Calculated properties

In experiments on Cl2H2MoO3 (Pmn21), a = 9.23, b = 3.89, c = 6.913 Å (diffraction, on the paper's own axes). Calculations on Cl2H2MoO3 (Pmn2_1) with rev-vdW-DF2 yield a lattice parameter along the a axis of 9.092 Å, a length of lattice vector b of 3.866 Å and a lattice constant c of 6.928 Å. Calculations on the (110) surface of Hg2STe (I-42d) (6.6 Å film) with DFT-r2SCAN yield an IP of 5.39 eV. With DFT-r2SCAN, we obtain for a neutral iridium-site vacancy in In9Ir2Sr (P6/mmm) (36-atom cell) a density of states within about 0.4 eV of the Fermi energy of 0.316 states/eV per atom. Calculations on the (110) surface of Fe5AlSi4 (P4/mmm) (7.8 Å film) with DFT-HSE06 yield a density of states within about 0.2 eV of the Fermi energy of 0.191 states/eV per atom. Calculations on NaCl-type GdP (110) (10.0 Å film) with DFT-HSE06 yield a density of states within about 0.2 eV of the Fermi energy of 0.117 states/eV per atom and a largest atomic spin magnetic moment of 6.911 μ_B. Calculations on neutral interstitial lithium in Ca5MgS6 (C2/m) (36-atom cell, from the pure elements) with SevenNet-0 (machine-learned potential) yield an E_form of -0.20 eV. With DFT-PBEsol, we obtain for the (110) surface of TiAgZnIn (P4mm) (8.4 Å film) a density of states within about 0.2 eV of the Fermi energy of 0.724 states/eV per atom. With BLYP, we obtain for neutral interstitial lithium in Ba3ClInSe4 (I4/mcm) (36-atom cell, from the pure elements) (remark: doubtful: it includes the strain energy of another functional's geometry) an E_form of 0.58 eV. With DFT-HSE06, we obtain for BBaBiO4 (110) (C2/m) (9.5 Å film) a mean nearest-neighbor separation of 1.740 Å, a geometric slab thickness excluding atomic radii of 8.645 Å and a separation of the closest pair of atoms of 1.336 Å. With rVV10, we obtain for a neutral S vacancy (site 5 of 6) in Hf3ZrS6Se2 (P3m1) (36-atom cell, from the pure elements) an E_form of 4.18 eV. Calculations on Ni2Sn2Zn3 (P6_3/mmc) with DFT-PBEsol yield a density of states within about 0.4 eV of the Fermi energy of 0.281 states/eV per atom. With DFT-HSE06, we obtain for BaSr (001) (Fd-3m) (9.6 Å film) a calculated E_g of 0.00 eV. With N12-SX, we obtain for Br4I2Rb2Ti (010) (C2/m) (3.7 Å film) a calculated smallest direct gap of 2.495 eV. Calculations on substitutional iodine on the chlorine site (site 2 of 2) in Cl6Cu2Sn (R3) (1 in 24) with optPBE-vdW yield a substitution energy E_sub of 0.64 eV. As measured, undoped GeLi2Se4Zn (monoclinic, Pc) has a band gap of 1.86 eV. Calculations on substitutional antimony on the selenium site (site 3 of 4) in wurtz-kesterite GeLi2Se4Zn (1 in 16) with DFT-r2SCAN yield a calculated largest energy gap near the Fermi level of 0.807 eV and a calculated HOMO-LUMO energy gap ΔE_HL of 0.807 eV. With DFT-r2SCAN, we obtain for AlGaRu4Sc2 (P4/mmm) a lattice parameter along the a axis of 4.376 Å, a lattice constant c of 6.193 Å, a theoretical density of 8.274 g/cm³, a mean nearest-neighbor separation of 2.679 Å and an avg. distance from Al to its 8 NNs of 2.678 Å. Calculations on HfPd4Sc3 (11-20) (R-3m) (6.9 Å film) with DFT-r2SCAN yield a density of states within about 0.2 eV of the Fermi energy of 0.614 states/eV per atom. Calculations on S2Sm (P2_1/c) with DFT-HSE06 yield a largest atomic spin magnetic moment of 4.944 μ_B. With DFT-r2SCAN, we obtain for Nb substituting for W in Sc2WRh9 (P4/mmm) (1 in 4) a lattice parameter along the a axis of 3.873 Å, a lattice constant c of 11.67 Å, a mean distance between the dopant and its 12 nearest neighbours of 2.719 Å and a relative change in volume per atom of 0.214 %. With DFT-r2SCAN, we obtain for substitutional selenium on the fluorine site in FH2K3 (Immm) (1 in 5) a substitution energy E_sub of 5.18 eV. With HISS, we obtain for Ca3LaPt8 (Cm) a density of states within about 0.4 eV of the Fermi energy of 0.490 states/eV per atom. With DFT-HSE06, we obtain for La2Ni (C2/m) (remark: doubtful: it includes the strain energy of another functional's geometry) a formation energy of -0.17 eV per atom. Calculations on a two-dimensional crystal of 4H-I2Pb (P6_3mc) (2 layers) with HSE06@PBE yield an IP of 6.75 eV. Calculations on As3GaIn2 (100) (Cmc2_1) (8.2 Å film) with DFT-HSE06 yield a mean nearest-neighbor separation of 2.518 Å, a geometric slab thickness excluding atomic radii of 7.614 Å and a separation of the closest pair of atoms of 2.391 Å.